Calculated properties

Calculations on the (001) surface of Ag4Cu3 (C2/m) (7.5 Å film) with r2SCAN yield a workfunction of 4.0 eV.
Calculations on a Pb-for-Nb substitution in cubic Laves phase NbCo2 (1 in 8) with OFR2 yield a D(E) averaged from about 0.4 eV below to about 0.4 eV above E_F of 1.435 states/eV per atom.
Calculations on a neutral Pt vacancy in MgPtSn (F-43m) (24-atom cell) with r2SCAN yield a D(E) averaged from about 0.4 eV below to about 0.4 eV above E_F of 0.415 states/eV per atom.
With SevenNet-0 (machine-learned potential), we obtain for a neutral Co-on-Ni antisite defect in Co2PtNi (P4/mmm) (32-atom cell, from the pure elements) an E_form of 0.1 eV.
With HSE06, we obtain for the (11-20) facet of ordered Ba0.5Sr0.5Cl2 (R-3m) (7.5 Å film) a mean nearest-neighbour distance of 2.998 Å, a film thickness (nucleus to nucleus) of 5.224 Å and a min. internuclear distance of 2.897 Å.
Calculations on the (110) facet of Co4CuAl5 (P4/mmm) (8.0 Å film) with HSE06 (remark: doubtful: it includes the strain energy of another functional's geometry) yield a γ_surf of 2.2 J/m².
Calculations on the (110) facet of SnCoGe (F-43m) (14.5 Å film) with r2SCAN+rVV10 yield a workfunction of 4.7 eV.
When MgMoO4 (C2/m) is measured, the optical gap is 4.97 eV (the energy at which the edge's Urbach tails converge, from 100 to 500 K, by optical absorption, on a single crystal). Calculations on an Au-for-Mg substitution in wolframite-type magnesium molybdate (1 in 4) with PBEsol yield a calculated largest E_g near the Fermi energy of 0.806 eV and a calculated occupied-unoccupied gap of 0.000 eV.
With PBEsol, we obtain for a neutral C vacancy in V2W3CN4 (P3m1) (40-atom cell, from the pure elements) an E_form of 2.4 eV.
Calculations on an As-for-Se substitution in Cu2InSeS2 (Cc) (1 in 6) with HSE06 yield a substitution energy E_sub of 1.1 eV.
With PBEsol, we obtain for AgAlSeS (I212121) (remark: doubtful: the cell and its end members may not have kept one structure) an energy relative to the composition-weighted average of AgAlS2 and AgAlSe2 in their I-42d forms of 4.936 meV/atom.
With r2SCAN+SOC, we obtain for TaMo5 (P-3m1) a calculated electronic band gap of 0.0 eV.
With r2SCAN, we obtain for MgCd3PdPtCu6 (R3m) a D(E) averaged from about 0.4 eV below to about 0.4 eV above E_F of 0.283 states/eV per atom and an energy relative to the composition-weighted average of Mg4PdPtCu6 and Cd4PdPtCu6 in their R-3m forms of -14.36 meV/atom.
With PBEsol, we obtain for Ni3Fe4Cu (Cmmm) a magnetization M of 1.5 μB/atom.
Calculations on a vanadium-for-Ti substitution in TiMn3Ir2Al2 (P-4m2) (1 in 4) with r2SCAN (remark: doubtful: it includes the strain energy of another functional's geometry) yield a substitution energy E_sub of 0.7 eV.
With r2SCAN+SOC, we obtain for a neutral Mg-on-In antisite in Mg9In4 (I4/m) (39-atom cell, Mg-rich) (remark: doubtful: it includes the strain energy of another functional's geometry) an E_form of 0.0 eV.